DFT results

Zn5SSe3Te (space group Imm2), ε_biax = +0.8% in the (001) plane
functional: PET-OMAD-S (machine-learned potential)
V/N: 22.9 Å³ per atom

Pb2HfTiO6 (space group Pmm2)
functional: PW91
V/N: 13.9 Å³ per atom

In2SeS (space group Pmn21)
functional: PET-OMat-S (machine-learned potential)
V/N: 27.9 Å³ per atom

HfMn6Ga6 (space group P6/mmm)
functional: PBEsol
V/N: 13.4 Å³ per atom

Hf4C3Si (space group P6_3/mmc)
functional: PBEsol
V/N: 13.7 Å³ per atom

MnFeCo6 (space group P4/mmm)
functional: MEAM (force field)
V/N: 11.2 Å³ per atom

Ir (space group Fd-3m)
functional: optB88-vdW
V/N: 15.8 Å³ per atom
expt.: Ir (Fm-3m): volume 14.15 Å³/atom (diffraction)

SrCuSb (space group P6_3/mmc)
functional: PBEsol
V/N: 25.2 Å³ per atom

Bi2RuScO6 (space group P4/mmm)
functional: PBEsol
V/N: 12.6 Å³ per atom

WO3 (space group P-42_1m), ε_biax = +2% in the (001) plane
functional: PET-OMat-S (machine-learned potential)
remark: doubtful
V/N: 14.8 Å³ per atom
expt.: unstrained WO3 (P21/c): volume 13.22 Å³/atom (diffraction)

Ga2PAs (space group P3m1), ε_biax = +1.5% in the (0001) plane
functional: GFN1-xTB (tight binding)
V/N: 23.7 Å³ per atom

AgSi3 (space group P6_3/mmc)
functional: PBEsol
V/N: 15.6 Å³ per atom